Q: What does r²SCAN give for AgCrO3Rb (No. 62)?
A: The calculated gap between filled and empty bands at the mesh's k-points, which can be wider than the band gap (0 if under 0.1 eV) is 0.59 eV.

Q: What does PET-MAD-S 1.6 (machine-learned potential) give for C5HfSi4 (No. 8)?
A: The formation energy is -0.24 eV/atom.

Q: What does PBEsol give for AgAuO (No. 123) (at 2.5 gigapascals)?
A: The calculated band gap is 0.00 eV.

Q: What does PBE give for CdF6Sn (No. 148) (+4.5% biaxial strain parallel to (0001), zero out-of-plane strain)?
A: The mean distance to the nearest neighbour is 2.034 Å, the shortest distance from Cd to its first shell of neighbours is 2.263 Å and the longest distance from Cd to its first shell of neighbours is 2.263 Å.

Q: What does r²SCAN give for CHf4N4Zr (No. 44) ((001)-plane biaxial strain: -1.6%)?
A: The volume is 11.5 Å³/atom.

Q: What does PW91 give for FeNiPt (No. 156) (+2% biaxial strain parallel to (0001), zero out-of-plane strain)?
A: The density of states within about 0.2 eV of the Fermi level is 0.993 states/eV per atom, the mean Fermi velocity is 3.578 10⁵ m/s, the spin polarisation near the Fermi level is -61.00 %, the largest spin moment on one atom is 2.857 μB, the energy relative to the unstrained cell is 14.64 meV/atom and the mean in-plane stress, positive in tension is 8.580 GPa.

Task: estimate the vdW-DF result for Re2SSeTe2 (P3m1) (on the lattice of W2SSeTe2).
Answer: calculated band gap 0.00 eV

Task: estimate the PBEsol result for Cu7Zn (No. 10).
Answer: lattice constant a 4.391 Å, lattice constant b 2.544 Å, lattice constant c 8.408 Å, density 9.168 g/cm³, mean distance to the nearest neighbour 2.521 Å and β of the conventional cell 100.3 °

Task: estimate the PBE result for BiGeS4Sb (No. 119).
Answer: volume 24.3 Å³/atom

Q: What does Stillinger-Weber (force field) give for Cd4HgS5 (No. 119)?
A: The volume is 24.9 Å³/atom.

Q: What does r²SCAN give for MgZnO2 (R-3m) (-2% uniaxial strain along [0001])?
A: The energy relative to the unstrained cell is 3.563 meV/atom and the uniaxial stress, positive in tension is -5.944 GPa.

Task: estimate the PBEsol result for Al3As2Ga3Sb4 (No. 8).
Answer: lattice constant a 22.01 Å, lattice constant b 4.239 Å, lattice constant c 7.341 Å, density 4.766 g/cm³, mean distance to the nearest neighbour 2.548 Å and β of the conventional cell 109.4 °

Q: What does PBEsol give for BiNbO6Sn2 (No. 25)?
A: The density is 6.476 g/cm³, the mean distance to the nearest neighbour is 2.056 Å, the lattice constant a is 3.837 Å, the lattice constant b is 7.919 Å, the lattice constant c is 5.361 Å and the mean distance from the Sn site to its 8 nearest neighbours is 2.710 Å.

Task: estimate the PBEsol result for AsBrCd2 (No. 156) (keeping the Cd2AsI lattice).
Answer: calculated band gap 0.00 eV

Q: What does PET-OMat-S (machine-learned potential) give for CrAs (Pnma) (-0.8% biaxial strain in the (100) plane)?
A: The volume is 15.1 Å³/atom.
Experiment gives unstrained CrAs (Pnma) a volume of 15.57 Å³/atom (diffraction).

Q: What does PBE give for Sn2GeSi3N8 (Pm) (-3.6% uniaxial strain along [001], other dimensions held)?
A: The mean electron effective mass is 0.34 m_e.

Q: What does HSE03 give for NbO6Pb2Sc (No. 25) (uniaxially strained by -0.8% along [010])?
A: The calculated band gap is 3.22 eV.
Experiment gives unstrained NbO6Pb2Sc (alloy, Pm-3m) a band gap of 3.2 eV (optical absorption edge).

Task: estimate the SevenNet-l3i5 (machine-learned potential) result for Sc2GaAlO6 (P-6m2) (-1% biaxial strain in the (0001) plane).
Answer: energy relative to the unstrained cell 2.081 meV/atom and mean in-plane stress, positive in tension -3.103 GPa

Task: estimate the PBEsol result for AgP2 (No. 14).
Answer: lattice constant a 6.141 Å, lattice constant b 5.020 Å, lattice constant c 7.759 Å, density 5.146 g/cm³, mean distance to the nearest neighbour 2.282 Å and β of the conventional cell 113.6 °
Measurements on it find a = 6.217, b = 5.059, c = 7.806 Å (on the paper's own axes) and a density of 5.01 g/cm³.

Q: What does PBE give for Cl3In2Mn2N3 (No. 187)?
A: The density is 4.749 g/cm³, the mean distance to the nearest neighbour is 2.239 Å, the lattice constant a is 3.623 Å, the lattice constant c is 15.01 Å and the mean distance from the In site to its 3 nearest neighbours is 2.247 Å.

Q: What does GW (G₀W₀@PBE) give for chalcopyrite GaLiTe2 (No. 122)?
A: The calculated band gap is 2.65 eV.
In the lab, it shows a band gap of 2.41 eV (chalcopyrite, single crystal, 298 K).

Q: What does LDA give for CaGe2Mn2 (No. 139)?
A: The density of states within about 0.2 eV of the Fermi level is 0.632 states/eV per atom, the spin polarisation near the Fermi level is -18.62 % and the largest spin moment on one atom is 1.871 μB.
In the lab, it shows an ordered moment of 2.7 μB (for Mn, 2 K, neutron diffraction).

Q: What does PBE give for BiSbW (No. 31)?
A: The formation energy is 0.57 eV/atom.

Task: estimate the PBEsol result for BaSrTi2O6 (P4/mmm) (+3% uniaxial strain along [001], other dimensions held).
Answer: calculated band gap 1.66 eV
In the lab, BaSrTi2O6 (alloy, Pm-3m) shows a band gap of 3.46 eV (film, optical absorption edge).